Calculated properties

PET-OMAD-S (machine-learned potential) predicts that Al3NPAs (space group #156) has a C44 of 36.17 GPa.
PBE predicts that Ti3Nb2Mn7 (space group P-3m1) has a volume of 13.5 Å³/atom.
PBE gives Sr2MgBiO6 (space group #225) a wavenumber of the lowest-lying optical phonon at the Brillouin zone centre (negative if imaginary) of -134.4 cm^-1.
PBE gives InAu7O4 (space group #12) (+1% biaxial strain in the (100) plane) (remark: doubtful) a mh* (harmonic average over directions) of 1.150 m0.
PET-OMAD-S (machine-learned potential) predicts that HfTiSi4 (space group Amm2) has a wavenumber of the lowest-lying optical phonon at the Brillouin zone centre (negative if imaginary) of 152.3 cm^-1.
PET-MAD-S 1.6 (machine-learned potential) gives Al2NP (space group #123) a Hill shear modulus of 112.3 GPa, a Young's modulus (Voigt–Reuss–Hill average) of 273.6 GPa, a C11 of 314.9 GPa, a C12 of 75.62 GPa, a C13 of 89.12 GPa and a C33 of 320.4 GPa.
PBE gives HfSnO4 (space group #166) a formation energy from the elements of -2.38 eV atom⁻¹.
RPBE gives CsGaF4 (space group #119) a mh* (harmonic average over directions) of 6.918 m0.
PBE predicts that VN (space group #225) has a N(E) within ~0.2 eV of EF of 0.825 states/eV per atom and an average Fermi velocity of 4.471 10⁵ m/s.
PBEsol gives ordered Mg0.5Zn0.5O (space group #160) (-0.75% biaxial strain in the (10-10) plane) (remark: doubtful) a mh* (harmonic average over directions) of 0.721 m0.
PBEsol gives hcp Ag (+2.4% biaxial strain in the (10-10) plane) (remark: without LO-TO splitting) a top zone-centre optical mode of 159 cm^-1.
PBEsol gives NbP (space group #109) (remark: without LO-TO splitting) a top zone-centre optical mode of 391 cm^-1. In experiments on it, the highest zone-centre phonon is 391 cm⁻¹ (single crystal, Raman at room temperature).
PBE gives ScAlGa2N4 (space group #160) (+1.6% biaxial strain in the (0001) plane) a unit-cell edge length a of 3.092 angstrom, a unit-cell edge length c of 29.43 angstrom, a density of 5.466 g/cm³, a mean nearest-neighbor separation of 2.146 angstrom, a minimum first-shell coordination distance d_min of Al of 2.111 angstrom and a maximum distance from Al to its first-shell neighbors of 2.119 angstrom.
PBEsol predicts that HfTiSnSiO8 (space group #119) (at 16 GPa) has a volume of 10.6 Å³/atom.
optB88-vdW gives W2Mo2SeTe7 (space group #156) (-1% biaxial strain in the (0001) plane) a calculated minimum direct energy gap of 0.557 eV.
r2SCAN predicts that lepidocrocite (HFeO2) (space group #63) (remark: not the ground state; doubtful: the cell's symmetry or starting geometry may have kept it from a lower structure) has a volume of 8.8 Å³/atom. As measured, it has a volume of 9.26 Å³/atom (diffraction).
PBE+D3 gives an isolated sheet of BiSbTe3 a formation energy from the elements of -0.11 eV atom⁻¹.
PBEsol+U predicts that Ba2TiSnO6 (space group #38) (+0.8% uniaxial strain along [001]) has a calculated minimum direct energy gap of 2.139 eV.
PBEsol gives MgZnSi2N4 (space group Pc) (-1.2% uniaxial strain along [010]) a maximum distance from N to its first-shell neighbors of 1.766 angstrom and a mean transverse strain ε_trans of 0.310 %.
PBEsol gives an isolated sheet of Sc2Sb2SeS3Te2 an average in-plane Young's modulus of the sheet of 66.38 N/m.
rVV10 predicts that Cd4S2TeSe (space group #99) has a volume of 25.4 Å³/atom.
PET-OMat-S (machine-learned potential) predicts that Pt5Rh3 (space group #139) (+0.5% biaxial strain in the (001) plane) has a volume of 15.1 Å³/atom.
r²SCAN+D3(BJ) predicts that HfTiSe2Te2 (space group #156) has a formation energy from the elements of -1.16 eV atom⁻¹.
r2SCAN predicts that SnGeSi2Se8 (space group P3) has a density of 3.276 g/cm³, a mean nearest-neighbor separation of 2.300 angstrom, a unit-cell edge length a of 6.475 angstrom, a unit-cell edge length c of 12.28 angstrom and an average distance from the Se site to the atoms in its nearest-neighbour shell of 2.316 angstrom.
PET-OMat-S (machine-learned potential) predicts that Pb2BiAsS6 (space group #12) has a formation energy from the elements of -0.12 eV atom⁻¹.
LDA predicts that wurtzite AlN (space group P63mc) (+1% uniaxial strain along [1-100]) has a calculated energy band gap of 4.13 eV. In the lab, unstrained AlN (2H, P63mc) shows a band gap of 6.2 eV (direct).
rSCAN predicts that a sheet of SnGe3Se4 (-0.8% biaxial strain in its plane) (remark: doubtful: it relaxed to a cell whose proportions differ from the given one's by over 8%) has a VBM depth below vacuum of 4.83 eV.
HSE06 gives rutile (TiO2) (-3% biaxial strain in the (110) plane) a calculated minimum direct energy gap of 3.517 eV. Measurements on unstrained TiO2 (rutile, P42/mnm) find a smallest direct gap of 3.2 eV.
rVV10 gives Ge2Ga2Te5 (space group #164) (at 1 GPa) a volume of 27.8 Å³/atom.
LDA predicts that Ca3P2 (space group #164) (-1% uniaxial strain along [11-20]) has a mh* (harmonic average over directions) of 0.454 m0, an energy difference ΔE with respect to the unstrained lattice of 0.360 meV per atom and a uniaxial tensile stress (negative in compression) of -0.433 GPa.
SevenNet-0 (machine-learned potential) predicts that Lu2InGaO6 (space group #187) (remark: without LO-TO splitting) has a top zone-centre optical mode of 660 cm^-1.
r2SCAN gives Ba4Ni6MoO16 (space group #42) a magnetic moment per atom of 0.00 μB per atom.